RPBE gives BN (space group F-43m) (at 2 GPa) a volume of 6.0 Å³ per atom. As measured, BN (F-43m) at ambient pressure has a volume of 5.91 Å³/atom (diffraction).